DFT results

KLiTe (P4/nmm) was studied in the RPA on the bulk modulus (on r2SCAN's orbitals), where its bulk modulus in the random-phase approximation equals 23.1 GPa.
LiSiB (F-43m) was studied in r²SCAN, where its crystal density equals 2.45 g/cm3, its E_compound − E_competing phases equals 37 meV atom⁻¹ and its E_coh equals 4.32 eV per atom.
Within r²SCAN, tristrontium aluminate (P2_1/c) is found to have a net spin moment of 0.00 Bohr magnetons per atom.
Within r2SCAN+rVV10, the (40-1) surface of Zn2Sn2As3P (C2) (remark: may be polar) is found to have a surface energy per unit area of 0.93 J/m2.
Within r²SCAN, Na4RuO4 (P-1) is found to have a maximum magnetic moment on an individual atom of 0.98 μB, a volume magnetization μ0M of 0.00 T and a magnetic energy difference ΔE = E_other − EFM (lowest-energy other order) of -3 meV per magnetic atom.
a (110)-oriented B2 ScIr surface (Pm-3m) was studied in r²SCAN, where its work function Φ equals 4.18 eV.
TiSn2O4 (P4_2/mbc) was studied in HSE06, where its HSE06 Young's modulus equals 55 GPa, its G-modulus equals 20 GPa, its elastic bulk modulus equals 73 GPa and its T_Debye equals 261.3 K.
Within PBEsol+DMFT at 600 K with a fixed double counting, paramagnetic, MgPd8 (I4/mmm) is found to have a paramagnetic DMFT band gap of 0.0 eV, a DMFT mass enhancement of 1.15, a linear specific-heat coefficient γ (DMFT, per f.u.) of 27.5 mJ/(mol K²), a maximum DMFT instantaneous local moment √⟨m_z²⟩ of 0.68 μB and a largest persistent on-site moment along one axis in the paramagnetic DMFT solution of 0.08 μB.
Within r²SCAN, RhSn (Pnma) is found to have an average volume per atom of 18.8 Å³ per atom. Experimentally, RhSn (P213) has a volume of 16.92 Å³/atom (diffraction).
Within r²SCAN, Ag2MgSiSe3S (Pc) is found to have a first-stage gravimetric selenium release capacity of 14.7 %.
Within r²SCAN, Ti3WC4 (R-3m) is found to have an average volume per atom of 10.2 Å³ per atom.
Within r²SCAN, TaVO4 (I4_1md) is found to have a volume magnetization μ0M of 0.35 T and a magnetic energy difference ΔE = E_other − EFM (lowest-energy other order) of 10 meV per magnetic atom.
Within r²SCAN, Fe2IrGa (F-43m) is found to have a net spin moment of 1.45 Bohr magnetons per atom.
Within r²SCAN, a (101)-oriented Cd2Ge2As3N surface (C2) is found to have an IP of 5.20 eV.
The (0001) surface of BaZnGe (P63/mmc) was studied in r²SCAN, where its surface energy per unit area equals 0.81 J/m2.
ReCoBe (Imma) was studied in r²SCAN, where its bulk modulus B equals 273 GPa.
Within DD-RSH-CAM with spin-orbit coupling, wadeite-type K2HfSi3O9 is found to have a calculated band gap Eg of 9.15 eV.
MgBeTe2 (I-42d) was studied in derived from r2SCAN and from diffusion Monte Carlo on cohesion (with LDA's fixed nodes), where its cohesive energy density (CED) from diffusion quantum Monte Carlo equals 0.115 eV/Å³.
The (210) surface of cubic CsSrCl3 (Pm-3m) was studied in r2SCAN+rVV10 (remark: perhaps lowered by a distortion), where its surface energy per unit area equals 0.33 J/m2.
InAl2N3 (Cmc2_1) was studied in GW (G0W0@r2SCAN), where its calculated band gap Eg equals 3.03 eV.
Within r²SCAN, L21 Co2TaGa (remark: not an altermagnet) is found to have a spin polarisation of the current along its most favourable direction of 0.00 %, a maximum altermagnetic spin splitting of 0.00 eV and a mean altermagnetic band splitting of 0.000 eV.
defect chalcopyrite cadmium gallium telluride was studied in HSE06+D3, where its calculated band gap Eg equals 1.84 eV.
Ti2V2Co (I4/mmm) was studied in r²SCAN, where its G-modulus equals 63 GPa and its Young's modulus (Y) equals 168 GPa.
Within r²SCAN, CaRhBi2 (P4/nmm) is found to have a crystal density of 9.02 g/cm3, an E_compound − E_competing phases of 30 meV atom⁻¹, an E_coh of 3.56 eV per atom and a DOS(EF) of 0.50 per eV per atom.
TiNbAs (Pnma) was studied in r2SCAN+DMFT at 600 K with a fixed double counting, paramagnetic, where its paramagnetic DMFT band gap equals 0.0 eV, its DMFT mass enhancement equals 1.15, its linear specific-heat coefficient γ (DMFT, per f.u.) equals 4.4 mJ/(mol K²), its maximum DMFT instantaneous local moment √⟨m_z²⟩ equals 1.69 μB and its largest persistent on-site moment along one axis in the paramagnetic DMFT solution equals 0.10 μB.
Within r²SCAN, a (131)-oriented Mo5B6 surface (Cmmm) is found to have a surface energy per unit area of 2.27 J/m2.
LiMnVO4 (Cmcm) was studied in r2SCAN+U, where its net spin moment equals 0.00 Bohr magnetons per atom.
Within r2SCAN+rVV10, RhSbAs (P2_1/c) is found to have a G-modulus of 83 GPa and a Young's modulus (Y) of 206 GPa.
Within r2SCAN+U, BaFe2O4 (Cmc21) is found to have a calculated band gap Eg of 3.57 eV.
FeCo5Ga2 (P4/mmm) was studied in r2SCAN with spin-orbit coupling, self-consistent, where its self-consistent r2SCAN magnetocrystalline anisotropy constant K equals -0.51 MJ/m³ and its self-consistent r2SCAN magnetic anisotropy energy per magnetic atom equals -0.0485 meV.
Within r²SCAN, Cu2SiSe3 (Cc) is found to have a bulk modulus B of 72 GPa.
Th3SiBi2 (Fddd) was studied in r²SCAN, where its crystal density equals 9.90 g/cm3, its E_compound − E_competing phases equals -1 meV atom⁻¹, its E_coh equals 5.31 eV per atom and its DOS(EF) equals 0.59 per eV per atom.